Simulation summary

PBEsol+U run on BaZnOS (space group Cmcm, no. 63), -3% [100] uniaxial strain finished: strain-induced change in total energy = 5.886 meV/atom, uniaxial stress (+ tensile, − compressive) = -3.325 GPa
PBE run on K2NaMoF6 (space group Fm-3m) finished: largest atomic spin magnetic moment = 2.531 μB
PBEsol run on fcc Pt finished: cell parameter a = 3.917 Å, volumetric mass density = 21.57 g/cm3, average nearest-neighbor distance = 2.769 Å, shortest Pt–X distance (X any atom) = 2.769 Å; vs measured: a = 3.924 Å (fcc), density = 21.5 g/cm³ (fc cubic, 293 K)
Stillinger-Weber (force field) run on zinc-blende ZnSe (space group F4̄3m, no. 216), (001) in-plane biaxial strain of -3% finished: strain-induced change in total energy = 12.26 meV/atom, average in-plane stress (σxx + σyy)/2 (tensile > 0) = -3.079 GPa
LDA run on ZrS (space group P4/nmm, no. 129), (100) in-plane biaxial strain of +2% finished: cell volume per atom = 17.2 A^3/atom; vs measured: unstrained ZrS (P4/nmm): volume = 19.88 Å³/atom (diffraction)
HSE06@PBE run on Sr₂H₃I (space group P3̄m1, no. 164), -1% [11̄00] uniaxial strain finished: calculated energy band gap = 3.03 eV
PBEsol run on ordered Mg₀.₇₅Zn₀.₂₅F₂ (space group Immm, no. 71) finished: effective mass of electrons = 0.54 m_e
LAK run on TiWAgCu₂ (space group I4mm, no. 107) finished: density of states within about 0.2 eV of the Fermi energy = 0.846 states/eV per atom